Computed values

| crystal | symmetry | case | expt. | functional | remark | result |
|---|---|---|---|---|---|---|
| KMgP | P4/nmm | - | - | SCAN+rVV10 | - | average volume per atom 24.5 Å³ per atom |
| MgZn2O3 | Imm2 | - | MgZn2O3 (alloy, P63mc): band gap = 3.99 eV (film, optical transmission) | GLLB-SC | - | computed energy gap 3.52 eV |
| Sn4PbGeSi2 | Cm | - | - | r²SCAN | - | density ρ 5.619 g/cc; average nearest-neighbor distance 2.598 Å; a-axis lattice constant 14.56 Å; cell length b 4.354 Å; lattice parameter c 7.674 Å; conventional unit cell angle β 99.89 degrees |
| Li2HgBr4 | P-42m | - | - | r²SCAN | - | a-axis lattice constant 5.929 Å; lattice parameter c 5.810 Å; density ρ 4.343 g/cc; average nearest-neighbor distance 2.550 Å |
| CsAuICl | Cm | - | - | GW (G₀W₀@HSE06) | - | computed energy gap 6.27 eV |
| CaGa2O4 | Cmcm | - | - | r²SCAN | - | hole conductivity effective mass (directional harmonic mean) 1.221 m₀ |
| SrTiCl6 | R-3m | - | - | PET-MAD-S 1.6 (machine-learned potential) | without LO-TO splitting | highest optical phonon frequency at Γ 341 cm⁻¹ |
| YPSe4 | P-1 | P = 1.5 GPa | - | r2SCAN+D3(BJ) | - | average volume per atom 25.3 Å³ per atom |
| AgRbBi2S4 | C2 | - | - | HSE | - | average distance from the Ag site to its 6 nearest neighbors 3.226 Å |
| Sc3ZrCu2 | P4/mmm | +1.2% equibiaxial strain in (001) | - | r²SCAN | without LO-TO splitting | highest optical phonon frequency at Γ 221 cm⁻¹ |
| CsInTe2 | I-4m2 | - | - | MACE-MPA-0 (machine-learned potential) | - | lowest optical phonon frequency at Γ (imaginary shown as negative) 46.17 cm⁻¹ |
| NbCu5 | F-43m | - | - | HSE | doubtful: it includes the strain energy of another functional's geometry | E_f 0.18 eV atom⁻¹ |